DFT-r2SCAN predicts that modified spinel zinc orthosilicate has an upper limit of the phonon spectrum of 1002 cm⁻¹, a highest longitudinal-optic mode frequency at the Brillouin zone centre of 1002 cm⁻¹, an average phonon frequency ⟨ω⟩ of 407 cm⁻¹, a Debye temperature from the mean phonon frequency of 782 K, a widest gap in the phonon density of states of 88 cm⁻¹ and a zero-point vibrational energy of 75.8 meV/atom. In the lab, Zn2SiO4 (willemite, R-3) shows a Debye temperature of 815 K (298 K, calorimetric, effective value from heat capacity at room temperature).
r²SCAN+rVV10 predicts that SnGeS2 in Pmc21, orthorhombic has an upper limit of the phonon spectrum of 323 cm⁻¹, a highest longitudinal-optic mode frequency at the Brillouin zone centre of 323 cm⁻¹, an average phonon frequency ⟨ω⟩ of 163 cm⁻¹, a Debye temperature from the mean phonon frequency of 314 K, a widest gap in the phonon density of states of 38 cm⁻¹ and a zero-point vibrational energy of 30.4 meV/atom.
r²SCAN+rVV10 gives tetragonal thallium indium telluride in I4/mcm, tetragonal an upper limit of the phonon spectrum of 189 cm⁻¹, an average phonon frequency ⟨ω⟩ of 83 cm⁻¹, a Debye temperature from the mean phonon frequency of 160 K, a widest gap in the phonon density of states of 16 cm⁻¹, a zero-point vibrational energy of 15.5 meV/atom and a heat capacity per unit mass at constant volume and 298 K of 0.171 J/g·K. As measured, TlInTe2 (I4/mcm) has a Debye temperature of 148 K (TlSe type).
r²SCAN+U predicts that SrMgCr(PO4)2 in P-1, triclinic has an upper limit of the phonon spectrum of 1167 cm⁻¹, a highest longitudinal-optic mode frequency at the Brillouin zone centre of 1166 cm⁻¹, an average phonon frequency ⟨ω⟩ of 462 cm⁻¹, a Debye temperature from the mean phonon frequency of 887 K, a widest gap in the phonon density of states of 238 cm⁻¹ and a zero-point vibrational energy of 86.0 meV/atom.
DFT-r2SCAN gives double perovskite Ba2InSbO6 an upper limit of the phonon spectrum of 750 cm⁻¹, an average phonon frequency ⟨ω⟩ of 291 cm⁻¹, a Debye temperature from the mean phonon frequency of 558 K, a widest gap in the phonon density of states of 71 cm⁻¹, a zero-point vibrational energy of 54.1 meV/atom and a heat capacity per unit mass at constant volume and 298 K of 0.339 J/g·K.
r²SCAN+rVV10 predicts that HfGeS3 in Pnma, orthorhombic has an upper limit of the phonon spectrum of 346 cm⁻¹, a highest longitudinal-optic mode frequency at the Brillouin zone centre of 346 cm⁻¹, an average phonon frequency ⟨ω⟩ of 201 cm⁻¹, a Debye temperature from the mean phonon frequency of 386 K, a widest gap in the phonon density of states of 28 cm⁻¹ and a zero-point vibrational energy of 37.4 meV/atom.
r²SCAN+rVV10 gives Tl3Ca2USe6 in C2/m, monoclinic (remark: may be too low, without LO-TO splitting) an upper limit of the phonon spectrum of 226 cm⁻¹.
r²SCAN+rVV10 predicts that Sr2N in R-3m has an upper limit of the phonon spectrum of 419 cm⁻¹, an average phonon frequency ⟨ω⟩ of 185 cm⁻¹, a Debye temperature from the mean phonon frequency of 355 K, a widest gap in the phonon density of states of 55 cm⁻¹, a zero-point vibrational energy of 34.4 meV/atom and a heat capacity per unit mass at constant volume and 298 K of 0.364 J/g·K.
r²SCAN+rVV10 gives lead monoxide (PbO) in Pnma, orthorhombic an upper limit of the phonon spectrum of 534 cm⁻¹, a highest longitudinal-optic mode frequency at the Brillouin zone centre of 534 cm⁻¹, an average phonon frequency ⟨ω⟩ of 206 cm⁻¹, a Debye temperature from the mean phonon frequency of 394 K, a widest gap in the phonon density of states of 0 cm⁻¹ and a zero-point vibrational energy of 38.2 meV/atom.
r²SCAN+rVV10 predicts that Ge3F8 in P21/c has an upper limit of the phonon spectrum of 679 cm⁻¹, a highest longitudinal-optic mode frequency at the Brillouin zone centre of 679 cm⁻¹, an average phonon frequency ⟨ω⟩ of 278 cm⁻¹, a Debye temperature from the mean phonon frequency of 533 K, a widest gap in the phonon density of states of 30 cm⁻¹ and a zero-point vibrational energy of 51.7 meV/atom.
DFT-r2SCAN gives NaZnHP2O7 in P-1, triclinic an upper limit of the phonon spectrum of 2330 cm⁻¹, a highest longitudinal-optic mode frequency at the Brillouin zone centre of 2330 cm⁻¹, an average phonon frequency ⟨ω⟩ of 559 cm⁻¹, a Debye temperature from the mean phonon frequency of 1073 K, a widest gap in the phonon density of states of 769 cm⁻¹ and a zero-point vibrational energy of 104.0 meV/atom.
DFT-r2SCAN gives elemental gallium (Ga) in Cmcm, orthorhombic an upper limit of the phonon spectrum of 190 cm⁻¹, an average phonon frequency ⟨ω⟩ of 102 cm⁻¹, a Debye temperature from the mean phonon frequency of 195 K, a widest gap in the phonon density of states of 0 cm⁻¹, a zero-point vibrational energy of 18.9 meV/atom and a heat capacity per unit mass at constant volume and 298 K of 0.349 J/g·K. When Ga (phase not stated) is measured, the Debye temperature is 320 K (calorimetric, from liquid-helium-range heat capacity).
DFT-r2SCAN predicts that SrAu2Ge2 in I4/mmm, tetragonal has an upper limit of the phonon spectrum of 217 cm⁻¹, an average phonon frequency ⟨ω⟩ of 104 cm⁻¹, a Debye temperature from the mean phonon frequency of 200 K, a widest gap in the phonon density of states of 40 cm⁻¹, a zero-point vibrational energy of 19.4 meV/atom and a heat capacity per unit mass at constant volume and 298 K of 0.194 J/g·K.
DFT-r2SCAN gives ZnBeGe2N4 in I-4, tetragonal an upper limit of the phonon spectrum of 863 cm⁻¹, a highest longitudinal-optic mode frequency at the Brillouin zone centre of 863 cm⁻¹, an average phonon frequency ⟨ω⟩ of 473 cm⁻¹, a Debye temperature from the mean phonon frequency of 908 K, a widest gap in the phonon density of states of 112 cm⁻¹ and a zero-point vibrational energy of 88.0 meV/atom.
DFT-r2SCAN predicts that Y3AlO6 in R-3 has an upper limit of the phonon spectrum of 678 cm⁻¹, a highest longitudinal-optic mode frequency at the Brillouin zone centre of 678 cm⁻¹, an average phonon frequency ⟨ω⟩ of 354 cm⁻¹, a Debye temperature from the mean phonon frequency of 679 K, a widest gap in the phonon density of states of 0 cm⁻¹ and a zero-point vibrational energy of 65.9 meV/atom.
r²SCAN+rVV10 gives Mg3MnTe4 in P-4m2, tetragonal an upper limit of the phonon spectrum of 293 cm⁻¹, an average phonon frequency ⟨ω⟩ of 152 cm⁻¹, a Debye temperature from the mean phonon frequency of 292 K, a widest gap in the phonon density of states of 53 cm⁻¹, a zero-point vibrational energy of 28.3 meV/atom and a heat capacity per unit mass at constant volume and 298 K of 0.295 J/g·K.
r²SCAN+rVV10 predicts that BaN in C2/m, monoclinic (remark: may be too low, without LO-TO splitting) has an upper limit of the phonon spectrum of 1494 cm⁻¹.
DFT-r2SCAN gives DyPtAs in P63/mmc, hexagonal an upper limit of the phonon spectrum of 250 cm⁻¹, an average phonon frequency ⟨ω⟩ of 120 cm⁻¹, a Debye temperature from the mean phonon frequency of 231 K, a widest gap in the phonon density of states of 58 cm⁻¹, a zero-point vibrational energy of 22.3 meV/atom and a heat capacity per unit mass at constant volume and 298 K of 0.167 J/g·K.
DFT-r2SCAN predicts that PtGeSe in Pca21 has an upper limit of the phonon spectrum of 276 cm⁻¹, a highest longitudinal-optic mode frequency at the Brillouin zone centre of 276 cm⁻¹, an average phonon frequency ⟨ω⟩ of 177 cm⁻¹, a Debye temperature from the mean phonon frequency of 340 K, a widest gap in the phonon density of states of 7 cm⁻¹ and a zero-point vibrational energy of 33.0 meV/atom.
DFT-r2SCAN predicts that Gd2ReO5 in P4/n, tetragonal has an upper limit of the phonon spectrum of 780 cm⁻¹, an average phonon frequency ⟨ω⟩ of 320 cm⁻¹, a Debye temperature from the mean phonon frequency of 613 K, a widest gap in the phonon density of states of 44 cm⁻¹, a zero-point vibrational energy of 59.5 meV/atom and a heat capacity per unit mass at constant volume and 298 K of 0.274 J/g·K.
DFT-r2SCAN gives Sr2Si5N8 in Pmn21, orthorhombic an upper limit of the phonon spectrum of 1182 cm⁻¹, a highest longitudinal-optic mode frequency at the Brillouin zone centre of 1182 cm⁻¹, an average phonon frequency ⟨ω⟩ of 526 cm⁻¹, a Debye temperature from the mean phonon frequency of 1009 K, a widest gap in the phonon density of states of 7 cm⁻¹ and a zero-point vibrational energy of 97.8 meV/atom.
DFT-r2SCAN gives NaTl2RhF6 in Fm-3m, cubic an upper limit of the phonon spectrum of 549 cm⁻¹, a highest longitudinal-optic mode frequency at the Brillouin zone centre of 549 cm⁻¹, an average phonon frequency ⟨ω⟩ of 215 cm⁻¹, a Debye temperature from the mean phonon frequency of 412 K, a widest gap in the phonon density of states of 204 cm⁻¹ and a zero-point vibrational energy of 39.9 meV/atom.
DFT-r2SCAN predicts that K2Zn2Si8O19 in C2, monoclinic has an upper limit of the phonon spectrum of 1231 cm⁻¹, a highest longitudinal-optic mode frequency at the Brillouin zone centre of 1231 cm⁻¹, an average phonon frequency ⟨ω⟩ of 493 cm⁻¹, a Debye temperature from the mean phonon frequency of 946 K, a widest gap in the phonon density of states of 75 cm⁻¹ and a zero-point vibrational energy of 91.7 meV/atom.
DFT-r2SCAN gives Sc4SbN3 in P63/mmc, hexagonal an upper limit of the phonon spectrum of 564 cm⁻¹, an average phonon frequency ⟨ω⟩ of 318 cm⁻¹, a Debye temperature from the mean phonon frequency of 610 K, a widest gap in the phonon density of states of 0 cm⁻¹, a zero-point vibrational energy of 59.2 meV/atom and a heat capacity per unit mass at constant volume and 298 K of 0.470 J/g·K.
DFT-r2SCAN gives MgMnAlS4 in Imma, orthorhombic an upper limit of the phonon spectrum of 413 cm⁻¹.
r²SCAN+U gives gillespite-type CaCrSi4O10 an upper limit of the phonon spectrum of 1285 cm⁻¹, an average phonon frequency ⟨ω⟩ of 500 cm⁻¹, a Debye temperature from the mean phonon frequency of 960 K, a widest gap in the phonon density of states of 190 cm⁻¹, a zero-point vibrational energy of 93.1 meV/atom and a heat capacity per unit mass at constant volume and 298 K of 0.705 J/g·K.
DFT-r2SCAN gives Ba3In(BO3)3 in R-3, rhombohedral an upper limit of the phonon spectrum of 1320 cm⁻¹, a highest longitudinal-optic mode frequency at the Brillouin zone centre of 1313 cm⁻¹, an average phonon frequency ⟨ω⟩ of 452 cm⁻¹, a Debye temperature from the mean phonon frequency of 867 K, a widest gap in the phonon density of states of 245 cm⁻¹ and a zero-point vibrational energy of 84.1 meV/atom.
DFT-r2SCAN gives Ca2RhTiO6 in P21/c, monoclinic (remark: may be too low, without LO-TO splitting) an upper limit of the phonon spectrum of 770 cm⁻¹.
r²SCAN+U gives CrTiWO6 in P42nm, tetragonal an upper limit of the phonon spectrum of 822 cm⁻¹, an average phonon frequency ⟨ω⟩ of 397 cm⁻¹, a Debye temperature from the mean phonon frequency of 762 K, a widest gap in the phonon density of states of 38 cm⁻¹, a zero-point vibrational energy of 73.8 meV/atom and a heat capacity per unit mass at constant volume and 298 K of 0.431 J/g·K.
DFT-r2SCAN predicts that alpha-titanium has an upper limit of the phonon spectrum of 292 cm⁻¹, an average phonon frequency ⟨ω⟩ of 190 cm⁻¹, a Debye temperature from the mean phonon frequency of 365 K, a widest gap in the phonon density of states of 0 cm⁻¹, a zero-point vibrational energy of 35.4 meV/atom and a heat capacity per unit mass at constant volume and 298 K of 0.483 J/g·K. In the lab, it shows a Debye temperature of 420 K (compiled low-temperature limit).
DFT-r2SCAN gives Rb3CoO2 in Pnma, orthorhombic an upper limit of the phonon spectrum of 754 cm⁻¹, a highest longitudinal-optic mode frequency at the Brillouin zone centre of 754 cm⁻¹, an average phonon frequency ⟨ω⟩ of 177 cm⁻¹, a Debye temperature from the mean phonon frequency of 339 K, a widest gap in the phonon density of states of 373 cm⁻¹ and a zero-point vibrational energy of 32.9 meV/atom.
DFT-r2SCAN gives caesium hydrogen sulfate (CsHSO4) in P21/c, monoclinic an upper limit of the phonon spectrum of 2988 cm⁻¹, a highest longitudinal-optic mode frequency at the Brillouin zone centre of 2988 cm⁻¹, an average phonon frequency ⟨ω⟩ of 613 cm⁻¹, a Debye temperature from the mean phonon frequency of 1177 K, a widest gap in the phonon density of states of 1497 cm⁻¹ and a zero-point vibrational energy of 114.1 meV/atom.